DFT (PBEsol) predicts that TaW in Cmme, no. 67 (-0.5% isotropic strain within the (100) plane) has a volume of 16.5 Å³ per atom.
DFT (PBEsol) gives HfTiCSi in Pmn2_1, no. 31 (-2.4% isotropic strain within the (001) plane) a longest distance from Ti to its first shell of neighbours of 2.598 Å and a strain normal to the (001) plane of 0.465 %.
PET-MAD-S 1.6+D3(BJ) (machine-learned potential) gives InGa3Se4 in P3m1, no. 156 a formation energy of -0.67 eV per atom.
When K2Te (Fm-3m) is measured, the volume is 45.15 Å³/atom (diffraction). MACE-MPA-0 (machine-learned potential) predicts that K2Te in Fm-3m has a volume of 46.4 Å³ per atom.
PBEsol+D3(BJ) gives Zn3S2Se in P3m1 (P3m1 order with 17% unlike pairs) an energy relative to the P3m1 order with 33% unlike pairs of -0.078 meV/atom.
DFT-LDA gives simple cubic elemental silicon a density of states within about 0.2 eV of the Fermi level of 0.415 states/eV per atom and a mean Fermi velocity of 13.35 10⁵ m/s.
rigid-ion Morse (force field) gives Mg2Zn3O5 in I-4m2, no. 119 (+1.5% axial strain in the [001] direction) an energy relative to the unstrained cell of 0.348 meV/atom and a uniaxial stress, positive in tension of 0.659 GPa.
PBE+D3(BJ) predicts that 2H-stannic sulfide in P-3m1, no. 164 (+3.6% [1-100]/[0001] shear strain) has an energy relative to the unstrained cell of 0.938 meV/atom and a shear stress of 0.358 GPa.
PBE+D3(BJ) gives WReSTe3 in P3m1, no. 156 a volume of 21.8 Å³ per atom.
GW (G₀W₀@PBE) predicts that Mg5Se2Te3 in C2/m, no. 12 has a calculated band gap of 1.59 eV.
DFT (PBEsol) gives CdZnO2 in P-4m2, no. 115 (-1.5% axial strain in the [100] direction) a lattice constant c of 4.970 Å, a density of 6.295 g/cm³, a mean distance to the nearest neighbour of 2.033 Å, a shortest distance from Cd to its first shell of neighbours of 2.187 Å, a longest distance from Cd to its first shell of neighbours of 2.189 Å and a mean transverse strain of 0.556 %.
Experiment gives GaSb (F-43m) a Knoop hardness of 4.48 GPa (sphalerite, varies by 0.27 GPa with indenter orientation), a longitudinal speed of sound of 4.26 km/s (298 K), a transverse speed of sound of 2.52 km/s and a Debye temperature of 274 K (zincblende, 200 K, calorimetric). DFT (PBEsol) gives gallium(III) antimonide (GaSb) a Vickers hardness (empirical estimate) of 4.564 GPa, a longitudinal speed of sound in a polycrystal of 4.066 km/s, a transverse speed of sound in a polycrystal of 2.366 km/s and an elastic Debye temperature of 253.1 K.
DFT (PBEsol) predicts that KSbO3 in R-3 (remark: without LO-TO splitting) has a highest zone-center phonon of 635 cm⁻¹.
DFT-LDA gives Li2FeCoO4 in C2/m a largest spin moment on one atom of 0.948 μB.
PBE+D3(BJ) predicts that AgCuAs2S2 in Pmn2_1, no. 31 has a volume of 21.1 Å³ per atom.
PET-OMAD-S (machine-learned potential) gives SnCd3Se3Te in P4mm, no. 99 (remark: doubtful: it includes the strain energy of another functional's geometry) a formation energy of -0.40 eV per atom.